Calculated properties

[DFT-PBEsol] zinc nickel oxide (ZnNiO₂) [Pmmm, #47]: cell volume per atom = 9 Å3/atom
[DFT (r2SCAN)] In4GaAs4Sb [R3m]: cell volume per atom = 29 Å3/atom
[DFT-PBEsol] wurtzite SiGe: cell volume per atom = 21 Å3/atom
[PET-OMat-S (machine-learned potential)] Ir₂Cu₂Rh intermetallic [C2/m, #12]: cell volume per atom = 14 Å3/atom
[MACE-MPA-0 (machine-learned potential)] Y2AsN [P4/mmm]: cell volume per atom = 20 Å3/atom
[DFT (LDA)] Nb₂Os₃Sn₂ intermetallic [R3m, #160]: cell volume per atom = 17 Å3/atom
[DFT (r2SCAN)] zinc gallium aluminum oxide (Zn₂GaAl₃O₈) [R-3m, #166], +1.2% isotropic strain within the (0001) plane: cell volume per atom = 10 Å3/atom
[hybrid DFT (HSE06)] chromium aluminum germanide (Cr₆AlGe) [Pm-3, #200]: cell volume per atom = 12 Å3/atom
[DFT-PBEsol] zirconium hafnium oxide (ZrHfO₄) [I4₁/a, #88]: cell volume per atom = 11 Å3/atom
[DFT (LDA)] magnesium strontium antimonide (MgSr₂Sb₂) [P-3m1, #164]: cell volume per atom = 33 Å3/atom
[DFT (r2SCAN)] KYIn₂I₅Cl [P1, #1]: cell volume per atom = 45 Å3/atom
[r2SCAN+D3(BJ)] mercury magnesium zinc sulfide (Hg₂MgZn₃S₆) [Cm, #8]: cell volume per atom = 22 Å3/atom
[EAM (force field)] W₂TaMo₃ intermetallic [P2/m, #10]: cell volume per atom = 16 Å3/atom
[SevenNet-0 (machine-learned potential)] HfTiRu₂ intermetallic [Fm-3m, #225], -1.2% isotropic strain within the (001) plane: cell volume per atom = 16 Å3/atom
[r2SCAN-L] La₂Ru₂Zn intermetallic [Immm, #71]: cell volume per atom = 22 Å3/atom
[r2SCAN+SOC] Ir₂In₃ intermetallic [P-3m1, #164]: cell volume per atom = 19 Å3/atom
[LAK] GaAlB₂N₄ [R3m, #160]: cell volume per atom = 9 Å3/atom
[DFT (LDA)] yttrium scandium gallium nitride (YSc₂GaN₄) [Pmm2, #25]: cell volume per atom = 14 Å3/atom
[hybrid DFT (HSE06)] Ba₁₀LaEu intermetallic [I4/mmm, #139]: cell volume per atom = 62 Å3/atom
[PET-OMAD-S+D3(BJ) (machine-learned potential)] TiAs2S6 [R3]: cell volume per atom = 21 Å3/atom
[DFT-PBEsol] cubic zirconium nitride, +1.6% isotropic strain within the (110) plane: cell volume per atom = 12 Å3/atom; vs expt.: unstrained ZrN (Fm-3m): volume = 11.99 Å³/atom (diffraction)
[DFT (LDA)] ytterbium oxychloride (YbOCl) [R-3m, #166]: cell volume per atom = 17 Å3/atom
[DFT (r2SCAN)] Mg₂Sc₂N₂SO [I4/mmm, #139]: cell volume per atom = 12 Å3/atom
[DFT-PBEsol] RbCl₂F [P4/mmm, #123], uniaxially strained by +1% along [100]: cell volume per atom = 27 Å3/atom
[CHGNet 0.3.0+D3(BJ) (machine-learned potential)] In₆As₅N [P31m, #157]: cell volume per atom = 26 Å3/atom
[OFR2] titanium indium nitride (Ti₂InN) [R-3m, #166]: cell volume per atom = 14 Å3/atom
[sX-LDA] PbSnSe2 [P4/mmm], -1.6% biaxial strain in the (001) plane: cell volume per atom = 26 Å3/atom
[DFT-PBEsol] Rh₂PdAuNi₄Ge₄ [I4mm, #107], +1.6% isotropic strain within the (001) plane: cell volume per atom = 13 Å3/atom
[MACE-MPA-0 (machine-learned potential)] Sr₂Sn₄Te₅S [C2/m, #12]: cell volume per atom = 33 Å3/atom
[rVV10] Bi₃AsSe₆ [R3m, #160]: cell volume per atom = 28 Å3/atom
[BEEF-vdW] lanthanum cobaltite (LaCoO₃) [Imma, #74]: cell volume per atom = 11 Å3/atom; vs expt.: LaCoO3 (Pm-3m): volume = 11.15 Å³/atom (diffraction)
[DFT-PBEsol] Ti3RhAl3Sn2 [P-62m]: cell volume per atom = 17 Å3/atom